{"compound": "AuCuSb", "space_group": "F-43m", "method": "HSE", "cell volume per atom [A^3/atom]": 20.6}
{"compound": "Cu3 In2 Ni1", "space_group": "P-3m1, trigonal", "system": "under biaxial strain of +1.2% in the (10-10) plane", "method": "MACE-MPA-0 (machine-learned potential)", "cell volume per atom [A^3/atom]": 14.9}
{"compound": "Nb1 Pt2 S1 Se5", "space_group": "P3m1, trigonal", "method": "r²SCAN+rVV10", "cell volume per atom [A^3/atom]": 21.6}
{"compound": "Au1 Cu4 In3 Sn4", "space_group": "I-42m, tetragonal", "method": "GGA-PBEsol", "cell volume per atom [A^3/atom]": 20.4}
{"compound": "Ge2 Lu1 O7 Sc1", "space_group": "C2, monoclinic", "method": "SevenNet-0+D3(BJ) (machine-learned potential)", "cell volume per atom [A^3/atom]": 13.0}
{"compound": "Al1 As3 Ga3 Sb1", "space_group": "Amm2, orthorhombic", "method": "LDA", "cell volume per atom [A^3/atom]": 23.7}
{"compound": "Ga1 Nb1 O4", "space_group": "C2/m, monoclinic", "system": "under biaxial strain of +1.5% in the (010) plane", "lab value": "unstrained Ga1 Nb1 O4 (C2): volume = 12.59 Å³/atom (diffraction)", "method": "HSE", "cell volume per atom [A^3/atom]": 12.6}
{"compound": "F1 La1 O3 Se1", "space_group": "P-1, triclinic", "method": "r²SCAN", "cell volume per atom [A^3/atom]": 19.5}
{"compound": "Br6 Cs2 Sr1 Zn1", "space_group": "Fm-3m, cubic", "method": "HSE", "cell volume per atom [A^3/atom]": 35.9}
{"compound": "As4 Ge1 Mg2 Sn1", "space_group": "I-4, tetragonal", "method": "PET-MAD-S 1.6 (machine-learned potential)", "cell volume per atom [A^3/atom]": 26.3}
{"compound": "Pb5 Sn3", "space_group": "R3m, rhombohedral", "method": "r²SCAN+rVV10", "cell volume per atom [A^3/atom]": 38.8}
{"compound": "Mg2YFe2", "space_group": "I4/mmm", "method": "r²SCAN", "cell volume per atom [A^3/atom]": 19.8}